DFT results

When TaLiO3 (R-3c, No. 167) is calculated with PBE0@PBE, the calculated bandgap energy is 5.75 eV. Experimentally, TaLiO3 (R3c) has a band gap of 4.64 eV (optical absorption edge).
When Cu3PS4 (Pmn2_1, No. 31) is calculated with PET-OMat-S (machine-learned potential), the volume per atom is 17.5 Å^3/atom. Experimentally, Cu3PS4 (Pmn21) has a volume of 17.52 Å³/atom (diffraction).
When rock salt CaSe (001) (Fm-3m, No. 225) (14.7 Å thin film) is calculated with HSE06@PBE, the ionization potential is 5.35 eV.
When a neutral interstitial H atom in ZnNiCaP2 (I-4m2, No. 119) (supercell of 25 atoms) is calculated with PBEsol, the largest displacement magnitude among host-lattice atoms is 0.404 Å.
We ran PET-OMAD-S (machine-learned potential) on Ru2GeSi (P21) and found that its K0 is 184 GPa.
When lonsdaleite (C) is calculated with PET-OMat-S (machine-learned potential), the volume per atom is 5.7 Å^3/atom. Experiment gives it a volume of 5.66 Å³/atom (diffraction).
We ran RPBE on the (010) surface of PdNiSi2 (Pmn21) (16.1 Å film) and found that its electron work function is 4.65 eV.
When a thin (110)-oriented layer of CuAl2 (around 12 angstroms thick, outermost aluminum swapped out for indium) is calculated with revPBE, the DOS near EF (about ±0.2 eV) is 0.338 states/eV per atom.
When a neutral Sn antisite on the C site (next to 4 Si) in ordered Sn0.2Si0.8C (I-4, No. 82) (supercell of 40 atoms) is calculated with mBJ, the calculated widest DOS gap near the Fermi level EF is 1.376 eV and the calculated energy gap between occupied and unoccupied states is 1.376 eV.
When Sb substituting for Ge (next to 4 Si) in SnSi2Ge3 (Pmn21) (8.33% Sb) is calculated with r²SCAN, the a-axis length is 4.127 Å, the lattice constant b is 12.31 Å, the unit-cell parameter c is 5.700 Å, the mean distance between the dopant and its 4 nearest neighbours is 2.621 Å and the volumetric strain based on volume per atom is 2.636 %.
We ran PBEsol on TiZr2N3 (P-3m1, No. 164) and found that its volume per atom is 11.0 Å^3/atom.
We ran r²SCAN on a neutral Ge vacancy in AlBaGe (P-6m2, No. 187) (supercell of 24 atoms) and found that its DOS near EF (about ±0.4 eV) is 0.563 states/eV per atom.
When Ta2C (Fd-3m) is calculated with PBE, the calculated bandgap energy is 0.00 eV. Measurements on Ta2C (hexagonal L'3 type, P63/mmc) find a band gap of 0 eV (a metal, no gap).
We ran PBE on chalcopyrite ZnGeAs2 (I-42d) and found that its a-axis length is 5.751 Å, its unit-cell parameter c is 11.36 Å, its calculated density is 5.087 g/cm3, its mean distance to the closest neighbouring atom is 2.480 Å and its avg. distance from Ge to its 4 NNs is 2.481 Å. In the lab, it shows a = 5.672, c = 11.153 Å (chalcopyrite, 298 K) and a density of 5.29 g/cm³ (298 K, pycnometry).
When cubic InN is calculated with HSE06, the calculated bandgap energy is 0.48 eV. When it is measured, the band gap is 0.61 eV (zincblende, direct).
We ran PET-OMat-S (machine-learned potential) on NiSi (010) (Pmmn, No. 59) (6.5 Å thin film) and found that its surface energy γ is 1.67 J/m^2.